First-principles data

formula; space group; case; method; remark; result; experiment
AlP2N3; C2/m; -; LDA; doubtful: it includes the strain energy of another functional's geometry; formation energy -0.40 eV/atom; -
TiRuWN3; Pm; on the lattice of TiTaWN3; LDA; -; density of states within about 0.4 eV of the Fermi level 0.466 states/eV per atom; -
Zr2LaKO6; Amm2; -; HSE06@PBE; -; calculated smallest direct gap 5.604 eV; -
ZrSi2O6; C222; at a pressure of 2 GPa; PBEsol; -; "longest distance from Zr to its first shell of neighbours 1.940 Å; change in volume -1.971 %"; -
CuLiNa6S4; C2/m; -; revPBE; doubtful; hole mass (harmonic mean over directions) 2.562 m_e; -
Ga3Ta2; P4/m; -; r2SCAN; -; volume 16.1 Å³/atom; -
C15 Zn2Zr; -; -; PBEsol; -; volume 16.1 Å³/atom; volume 16.86 Å³/atom (diffraction)
WC; P63mc; -; SCAN; -; density of states at the Fermi level 0.374 states/eV per atom; -
Ta2SrBaO6; P4/mmm; -; rSCAN; doubtful: the k-mesh, or the interpolation on it, may be too coarse; density of states at the Fermi level 0.240 states/eV per atom; -
Ge2ZrTiO6; Fm-3m; -; PBEsol; -; volume 12.4 Å³/atom; -
Sb2Te3; -; sheet; HSE06@PBE; -; ionization energy 5.05 eV; -
HfZrCl8; P2; -1.5% biaxial strain in the (001) plane; rev-vdW-DF2; -; calculated smallest direct gap 3.452 eV; -
SnS2; Fd-3m; -; PBE; -; hole mass (harmonic mean over directions) 0.809 m_e; -
4H-SiC; -; initial symmetry P63mc; PET-MAD-S 1.6+D3(BJ) (machine-learned potential); -; energy relative to the R3m structure 2.10 meV/atom; -
MnRuO4; Cmmm; -; PBE; doubtful; volume 10.1 Å³/atom; -
monoclinic MoMnSr2O6; -; -; PBE+U; -; formation energy -2.68 eV/atom; -
SnPb4S3Te2; I4mm; uniaxially strained by +1% along [110]; LDA; -; "energy relative to the unstrained cell 1.095 meV/atom; uniaxial stress, positive in tension 1.272 GPa"; -
K3As; P63/mmc; -; PBEsol; -; "density 2.183 g/cm³; mean distance to the nearest neighbour 3.342 Å; lattice constant a 5.755 Å; lattice constant c 10.19 Å; mean distance from the As site to its 11 nearest neighbours 3.562 Å"; density 2.14 g/cm³, a = 5.79, c = 10.24 Å (DO18)
HgCdS2; P3m1; -; PET-OMat-S (machine-learned potential); -; volume 26.6 Å³/atom; -
InGaS2; R3m; -; MACE-MPA-0+D3(BJ) (machine-learned potential); -; elastic constant C44 15.69 GPa; -
NiIr7; C2/m; -; PET-OMat-S (machine-learned potential); -; volume 14.1 Å³/atom; -
Si2CGe; Cm; +3.6% shear strain between [010] and [001]; PBEsol; -; "density of states within about 0.2 eV of the Fermi level 0.136 states/eV per atom; energy relative to the unstrained cell 4.411 meV/atom; shear stress 2.589 GPa"; -
AlCu2N2I; I-4m2; -; r2SCAN; -; density of states within about 0.2 eV of the Fermi level 0.233 states/eV per atom; -
ZrHfO4; P-4m2; -; PBE; -; calculated band gap 4.30 eV; -
LuNi2B2C; I4/mmm; +1.5% uniaxial strain along [110]; r2SCAN; -; density of states within about 0.2 eV of the Fermi level 0.474 states/eV per atom; -
HfZr2S6; P-3m1; -; PBE; without LO-TO splitting; highest zone-center phonon frequency 270 cm-1; -
Mo3Ta3N4; P4mm; shear strain of +2.25% between the [110] and [001] directions; PBE; -; "mean distance to the nearest neighbour 2.174 Å; shortest distance from Ta to its first shell of neighbours 2.175 Å; longest distance from Ta to its first shell of neighbours 2.284 Å"; -
C; Fd-3m; +1% biaxial strain in the (001) plane; AIREBO (force field); -; "energy relative to the unstrained cell 4.117 meV/atom; mean in-plane stress, positive in tension 11.43 GPa"; -
AlMnLa2S6; P4/mmm; -; PBE; doubtful: it includes the strain energy of another functional's geometry; formation energy -1.34 eV/atom; -
Cs2Te3; Cmc21; -; r2SCAN; -; elastic Debye temperature 109.6 K; -
LaScBr4Cl2; Pm; -1.5% uniaxial strain along [001]; PW91; doubtful: the cell may not be fully relaxed; mean electron effective mass 2.16 m_e; -
HfPt2Si; P21/m; -; PBEsol; -; "density 14.86 g/cm³; mean distance to the nearest neighbour 2.453 Å; lattice constant a 5.025 Å; lattice constant b 4.237 Å; lattice constant c 6.398 Å; β of the conventional cell 101.8 °"; -